{"compound": "monoclinic Li3MnB2O6", "space_group": "P21/c", "method": "PBE+U", "mean atomic volume [Å³ per atom]": 9.5}
{"compound": "Zr2In3Al3", "space_group": "P-4m2", "method": "DFT-LDA", "mean atomic volume [Å³ per atom]": 18.9}
{"compound": "half-Heusler MgCuBi", "space_group": "F-43m", "method": "PET-MAD-S 1.6 (machine-learned potential)", "mean atomic volume [Å³ per atom]": 21.4}
{"compound": "NbP", "space_group": "I41md", "system": "-1% uniaxial strain along [001]", "method": "DFT (PBEsol)", "mean atomic volume [Å³ per atom]": 15.5}
{"compound": "zinc-blende tin carbide", "space_group": "F-43m", "system": "at a pressure of 12 GPa", "method": "PET-OMat-S (machine-learned potential)", "mean atomic volume [Å³ per atom]": 15.1}
{"compound": "trigonal Hf3VS8", "space_group": "P-3m1", "system": "-2% isotropic strain within the (0001) plane", "method": "rVV10", "mean atomic volume [Å³ per atom]": 21.0}
{"compound": "orthorhombic Mo2Ni6P3", "space_group": "Pmmn", "method": "DFT (PBE)", "mean atomic volume [Å³ per atom]": 11.7}
{"compound": "monoclinic InGa4PAs4", "space_group": "Cm", "method": "PBEsol+D3", "mean atomic volume [Å³ per atom]": 23.2}
{"compound": "monoclinic NbW3S2Se6", "space_group": "Cm", "system": "-0.8% isotropic strain within the (001) plane", "method": "PBE+D3(BJ)", "mean atomic volume [Å³ per atom]": 19.2}
{"compound": "hexagonal TiGa2", "space_group": "P6/mmm", "method": "DFT (PBEsol)", "mean atomic volume [Å³ per atom]": 15.3}
{"compound": "orthorhombic SnO (tin monoxide)", "space_group": "Cmce", "system": "optimized from Cmce configuration 1", "experimental value": "SnO (P4/nmm): volume 17.48 Å³/atom (diffraction)", "method": "PBE+D3(BJ)", "mean atomic volume [Å³ per atom]": 17.4}
{"compound": "hexagonal Na2KTe3", "space_group": "P-62m", "method": "DFT (PBE)", "mean atomic volume [Å³ per atom]": 36.4}
{"compound": "MgZn2O3", "space_group": "P3m1", "system": "P3m1 order with 33% unlike pairs", "method": "MACE-MPA-0 (machine-learned potential)", "mean atomic volume [Å³ per atom]": 12.3}
{"compound": "mitrofanovite Pt3Te4", "space_group": "R-3m", "experimental value": "volume 23.21 Å³/atom (diffraction)", "method": "DFT-LDA", "mean atomic volume [Å³ per atom]": 22.9}
{"compound": "tetragonal ScAu2", "space_group": "I4/mmm", "method": "DFT (PBEsol)", "mean atomic volume [Å³ per atom]": 17.8}
{"compound": "Ni2Pd2GeSi3", "space_group": "Pm", "method": "DFT (PBE)", "mean atomic volume [Å³ per atom]": 14.1}
{"compound": "trigonal Y3Sc2GaN6", "space_group": "P3m1", "system": "+0.8% isotropic strain within the (11-20) plane", "method": "MACE-MPA-0 (machine-learned potential)", "mean atomic volume [Å³ per atom]": 13.0}
{"compound": "B2 cobalt aluminide", "system": "at a pressure of 12 GPa", "method": "DFT (PBEsol)", "mean atomic volume [Å³ per atom]": 10.6}
{"compound": "monoclinic SrHfZn4Sb4", "space_group": "P2/m", "method": "MACE-MPA-0 (machine-learned potential)", "remark": "doubtful: it relaxed to a cell whose proportions differ from the given one's by over 8%", "mean atomic volume [Å³ per atom]": 24.5}
{"compound": "LaLi2In", "space_group": "Fm-3m", "system": "at 1 GPa", "method": "r2SCAN meta-GGA", "mean atomic volume [Å³ per atom]": 22.1}
{"compound": "orthorhombic LiSi2N3", "space_group": "Cmc21", "method": "PBE+D3(BJ)", "mean atomic volume [Å³ per atom]": 9.6}
{"compound": "tetragonal SrHfO3 (strontium hafnate)", "space_group": "P4/mbm", "system": "-1.5% strain applied along the [110] axis", "method": "CHGNet 0.3.0+D3(BJ) (machine-learned potential)", "mean atomic volume [Å³ per atom]": 13.6}
{"compound": "HfSiO4", "space_group": "F-43m", "experimental value": "HfSiO4 (I41/amd): volume 10.73 Å³/atom (diffraction)", "method": "r2SCAN meta-GGA", "mean atomic volume [Å³ per atom]": 22.8}
{"compound": "cubic CeYAl4", "space_group": "F-43m", "method": "DFT-LDA", "mean atomic volume [Å³ per atom]": 19.6}
{"compound": "monoclinic Ni4Sn3Sb9", "space_group": "Cm", "method": "DFT (PBE)", "mean atomic volume [Å³ per atom]": 24.4}
{"compound": "monoclinic Ga4Se3Te3", "space_group": "Pm", "method": "PET-OMAD-S (machine-learned potential)", "mean atomic volume [Å³ per atom]": 27.8}
{"compound": "orthorhombic KAlRu2O6", "space_group": "Imm2", "system": "+0.5% isotropic strain within the (001) plane", "method": "MACE-MPA-0 (machine-learned potential)", "mean atomic volume [Å³ per atom]": 11.2}
{"compound": "WPtO4", "space_group": "Cmmm", "method": "SevenNet-0 (machine-learned potential)", "remark": "doubtful: it relaxed to a cell whose proportions differ from the given one's by over 8%", "mean atomic volume [Å³ per atom]": 11.8}
{"compound": "A-type praseodymium(III) oxide", "system": "+1% isotropic strain within the (10-10) plane", "experimental value": "unstrained Pr2O3 (P321): volume 15.40 Å³/atom (diffraction)", "method": "DFT (PBE)", "mean atomic volume [Å³ per atom]": 15.4}
{"compound": "tetragonal SbFeO3", "space_group": "P4mm", "method": "rSCAN", "remark": "not the ground state", "mean atomic volume [Å³ per atom]": 12.8}
{"compound": "TaSi5C2Ge4", "space_group": "Pm", "method": "optB88-vdW", "mean atomic volume [Å³ per atom]": 17.0}
{"compound": "gamma-CuI", "space_group": "F-43m", "experimental value": "volume 29.08 Å³/atom (diffraction)", "method": "r2SCAN meta-GGA", "mean atomic volume [Å³ per atom]": 27.3}